Simulation summary

## cubic LaTiO3 (Pm-3m)
r2SCAN results
volume: 12 A^3/atom
experiment: volume 12.05 Å³/atom (diffraction)

## monoclinic TaPt5 (C2/m, monoclinic)
EAM (force field) results
volume: 16 A^3/atom

## orthorhombic Ca8Pd5AuZn2 (Fmm2, orthorhombic), Fmm2 configuration, 17% heteroatomic pairs
PBEsol results
volume: 24 A^3/atom

## rhombohedral Cd4ZnO5 (R3m, rhombohedral), pressure: 4 GPa
MACE-MPA-0 (machine-learned potential) results
volume: 15 A^3/atom

## tetragonal LaY3Ag2 (P4/mmm, tetragonal), +2.4% [110] uniaxial strain
r2SCAN results
volume: 28 A^3/atom

## Cd5ZnSe4Te2 (P3m1)
PET-OMat-S+D3(BJ) (machine-learned potential) results
volume: 30 A^3/atom

## rhombohedral In5AlN4P2 (R3, rhombohedral)
rMS-RPBEl results
volume: 18 A^3/atom

## trigonal SnB2O3F2 (P31m, trigonal)
LDA results
volume: 10 A^3/atom

## 2H-tantalum disulfide (P63/mmc, hexagonal), +1.2% [1-100] uniaxial strain
r²SCAN+rVV10 results
volume: 20 A^3/atom
experiment: unstrained TaS2 (P63/mmc): volume 19.18 Å³/atom (diffraction)

## orthorhombic Ti2Cl3Br3 (Amm2, orthorhombic), +3% (010) biaxial strain
rev-vdW-DF2 results
volume: 27 A^3/atom

## trigonal Sn3Se2Te (P-3m1, trigonal), initialized in the P-3m1 phase
r²SCAN+rVV10 results
volume: 28 A^3/atom

## monoclinic SrCa3Ge4O12 (Pm, monoclinic)
rigid-ion Morse (force field) results
remark: doubtful
volume: 11 A^3/atom

## tetragonal Ni2W2Si3Ge (P4mm, tetragonal)
AM05 results
volume: 13 A^3/atom

## WHfSiGe3 (C2)
PET-OMat-S (machine-learned potential) results
volume: 16 A^3/atom

## tetragonal Ti8Fe6IrPt (I4/mmm, tetragonal), -2% (110) biaxial strain
PBEsol results
volume: 13 A^3/atom

## rhombohedral IrCu5 (R32, rhombohedral), -1.5% (10-10) biaxial strain
PBEsol results
volume: 12 A^3/atom

## orthorhombic Sc2GaSb (Cmcm, orthorhombic), -3.6% [001] uniaxial strain
HSE06 results
volume: 22 A^3/atom

## Mn3PtPdNi7 (Pmmm), at 1.5 GPa
PBEsol results
volume: 12 A^3/atom

## tetragonal CH4N2Se (P4/nmm, tetragonal)
rev-vdW-DF2 results
volume: 12 A^3/atom

## orthorhombic HfO2 (hafnium oxide) (Pnma, orthorhombic)
PBEsol results
volume: 21 A^3/atom
experiment: HfO2 (P21/c): volume 11.53 Å³/atom (diffraction)

## tetragonal Pb5S2SeTe2 (I4mm, tetragonal)
HSE06 results
volume: 31 A^3/atom

## monoclinic Cs2Rb2AgAuP2 (C2, monoclinic)
HSE06 results
volume: 34 A^3/atom

## rhombohedral Cu6Ge (R-3m, rhombohedral)
SG4 results
volume: 12 A^3/atom

## triclinic Ag2C3S3 (P-1, triclinic)
PBEsol results
volume: 17 A^3/atom